First-principles data

- monoclinic La$_{3}$Ir$_{3}$Ga$_{2}$ in #11, neutral V$_\text{Ir}$ center (8-fold site), 32-atom supercell: SOGGA density of electronic states g(E) within roughly 0.4 eV on either side of the Fermi level 0.693 states/eV per atom
- hexagonal CaInGe in #194, Ba$_\text{Ca}$ center (next to 6 Ge), on 1 of 12 sublattice sites: DFT-PBEsol density of electronic states g(E) within roughly 0.4 eV on either side of the Fermi level 0.219 states/eV per atom
- cubic ZrNi$_{4}$Cu in #216, neutral V$_\text{Ni}$ center, 24-atom supercell: DFT-r2SCAN density of electronic states g(E) within roughly 0.4 eV on either side of the Fermi level 0.733 states/eV per atom
- tetragonal Fe$_{4}$Al$_{3}$Si in #123, Ge$_\text{Al}$ center (14-fold site), on 1 of 12 sublattice sites: DFT-r2SCAN density of electronic states g(E) within roughly 0.4 eV on either side of the Fermi level 0.726 states/eV per atom, near-E$_{F}$ spin polarization -43.72 %, total spin moment m$_{s}$ of the cell 6.533 μB, max. atomic spin moment m$_{s}$ 1.075 μB
- trigonal Au$_{3}$In$_{4}$Sn$_{2}$ in #164, neutral Au$_\text{Sn}$ center, 36-atom supercell: DFT-PBEsol density of electronic states g(E) within roughly 0.4 eV on either side of the Fermi level 0.355 states/eV per atom
- cubic Ti$_{3}$HfCN$_{3}$ in #221, Zr$_\text{Hf}$ center, on 1 of 4 sublattice sites: r2SCAN+SOC density of electronic states g(E) within roughly 0.4 eV on either side of the Fermi level 0.373 states/eV per atom
- tetragonal CoIrIn$_{4}$ in #97: mBEEF density of electronic states g(E) within roughly 0.4 eV on either side of the Fermi level 0.500 states/eV per atom
- tetragonal Ti$_{2}$Pt$_{2}$Cu$_{2}$InAl in #115, neutral Ti$_\text{Al}$ center, 32-atom supercell: DFT-HSE06 density of electronic states g(E) within roughly 0.4 eV on either side of the Fermi level 0.231 states/eV per atom
- VRh3Ga2 in P4/mmm: DFT (LDA) density of electronic states g(E) within roughly 0.4 eV on either side of the Fermi level 0.587 states/eV per atom
- tetragonal TiTa$_{2}$W$_{3}$ in #123: r2SCAN+SOC density of electronic states g(E) within roughly 0.4 eV on either side of the Fermi level 1.032 states/eV per atom
- tetragonal Cs$_{2}$PdCuCl$_{6}$ in #139: r2SCAN+SOC density of electronic states g(E) within roughly 0.4 eV on either side of the Fermi level 0.262 states/eV per atom
- Ca3La6BC2Sn3 in C2/m: DFT-PBEsol density of electronic states g(E) within roughly 0.4 eV on either side of the Fermi level 0.472 states/eV per atom, alloy formation enthalpy from the P4/mmm parent compounds CaLa$_{2}$CSn and CaLa$_{2}$BSn 4.874 meV per atom
- MgLaAg2 in P63/mmc, Cd substituting for Ag, 1 in 16: DFT-r2SCAN density of electronic states g(E) within roughly 0.4 eV on either side of the Fermi level 0.692 states/eV per atom
- Ca3Mg2Al in Cmmm: HISS density of electronic states g(E) within roughly 0.4 eV on either side of the Fermi level 0.579 states/eV per atom
- 1T-NbTe$_{2}$, Bi$_\text{Nb}$ center, Bi doping level: 25%: optB88-vdW density of electronic states g(E) within roughly 0.4 eV on either side of the Fermi level 0.666 states/eV per atom
- tetragonal CuRh$_{2}$O$_{4}$ in #141: DFT-PBEsol density of electronic states g(E) within roughly 0.4 eV on either side of the Fermi level 0.891 states/eV per atom, near-E$_{F}$ spin polarization -17.20 %, max. atomic spin moment m$_{s}$ 0.217 μB [measured: ordered moment = 0.56 μB (for Cu, reduced by quantum fluctuations, at 4 K, by neutron diffraction, on a powder)]
- tetragonal Ba$_{2}$Au$_{4}$ZnGe$_{3}$ in #115, Sb$_\text{Ge}$ center (4-fold site), Sb doping level: 6.67%: optB88-vdW density of electronic states g(E) within roughly 0.4 eV on either side of the Fermi level 0.441 states/eV per atom
- monoclinic V$_{11}$Ir in #12, neutral Vac$_\text{V}$ center (site 1 of 5), 24-atom supercell: r2SCAN+SOC density of electronic states g(E) within roughly 0.4 eV on either side of the Fermi level 1.239 states/eV per atom
- tetragonal ZrNbNi$_{2}$Ge$_{4}$ in #99, neutral V$_\text{Ge}$ center (site 1 of 3), 32-atom supercell: DFT (LDA) density of electronic states g(E) within roughly 0.4 eV on either side of the Fermi level 0.674 states/eV per atom, total spin moment m$_{s}$ of the cell 0.004 μB, max. atomic spin moment m$_{s}$ 0.000 μB
- CeCo₂P₂ in I4/mmm, neutral Ce vacancy, 25-atom simulation cell: DFT-r2SCAN (remark: doubtful) density of electronic states g(E) within roughly 0.4 eV on either side of the Fermi level 0.700 states/eV per atom, near-E$_{F}$ spin polarization -22.13 %, total spin moment m$_{s}$ of the cell 6.699 μB, max. atomic spin moment m$_{s}$ 0.923 μB
- trigonal GaSbSe$_{2}$Te in #156: r2SCAN+D3(BJ) density of electronic states g(E) within roughly 0.4 eV on either side of the Fermi level 0.141 states/eV per atom
- A15 Nb3Al in Pm-3n, Ga substituting for Al, 25% Ga: DFT-PBEsol (remark: doubtful: the cells may differ in a second way, such as a distortion that only some of them made, so their differences needn't come from the stated change) density of electronic states g(E) within roughly 0.4 eV on either side of the Fermi level 1.254 states/eV per atom
- tetragonal AuAl in #129, neutral V$_\text{Al}$ center, 32-atom supercell: N12 density of electronic states g(E) within roughly 0.4 eV on either side of the Fermi level 0.247 states/eV per atom
- rhombohedral Nb$_{3}$W$_{3}$Mo$_{2}$ in #166, neutral Mo$_\text{W}$ center (next to 6 Nb and 2 W), 32-atom supercell: DFT-PBEsol density of electronic states g(E) within roughly 0.4 eV on either side of the Fermi level 0.537 states/eV per atom
- MgNi6In5 in C2/m: DFT-PBEsol density of electronic states g(E) within roughly 0.4 eV on either side of the Fermi level 0.537 states/eV per atom, shear modulus (VRH average) 46.47 GPa, E$_{VRH}$ 124.6 GPa, Hill-averaged Poisson ratio 0.341, longitudinal sound speed in the polycrystalline material 4.637 km/s, transverse elastic wave velocity in the polycrystal 2.279 km/s
- tetragonal CaCo$_{2}$Si$_{2}$N in #139, O$_\text{N}$ center, on 1 of 5 sublattice sites: HSE12 density of electronic states g(E) within roughly 0.4 eV on either side of the Fermi level 0.319 states/eV per atom
- SrMoW5S8 in P1: DFT-PBEsol density of electronic states g(E) within roughly 0.4 eV on either side of the Fermi level 0.517 states/eV per atom, alloy formation enthalpy from the R$\bar{3}$ parent compounds SrMo$_{6}$S$_{8}$ and SrW$_{6}$S$_{8}$ -2.921 meV per atom
- orthorhombic Ni$_{4}$Cu$_{3}$Al$_{7}$ in #38, Ge$_\text{Al}$ center (site 2 of 7), Ge doping level: 14.3%: GAM density of electronic states g(E) within roughly 0.4 eV on either side of the Fermi level 0.289 states/eV per atom
- trigonal Zr$_{3}$Nb$_{2}$MoN$_{6}$ in #156, Ti$_\text{Nb}$ center (site 2 of 2), on 1 of 8 sublattice sites: DFT-PBEsol density of electronic states g(E) within roughly 0.4 eV on either side of the Fermi level 0.404 states/eV per atom
- monoclinic Ca$_{2}$YCu$_{4}$Ge$_{4}$ in #12, La$_\text{Ca}$ center, on 1 of 6 sublattice sites: WC density of electronic states g(E) within roughly 0.4 eV on either side of the Fermi level 0.405 states/eV per atom
- tetragonal CeAgAs$_{2}$ in #129, neutral V$_\text{Ce}$ center, 32-atom supercell: DFT-PBEsol density of electronic states g(E) within roughly 0.4 eV on either side of the Fermi level 1.816 states/eV per atom, max. atomic spin moment m$_{s}$ 0.000 μB
- cubic Sc$_{4}$P$_{3}$Se in #221: DFT-r2SCAN density of electronic states g(E) within roughly 0.4 eV on either side of the Fermi level 0.228 states/eV per atom, shear modulus (VRH average) 70.39 GPa, E$_{VRH}$ 171.5 GPa, c$_{11}$ 227.2 GPa, c$_{12}$ 38.66 GPa, c$_{44}$ 57.82 GPa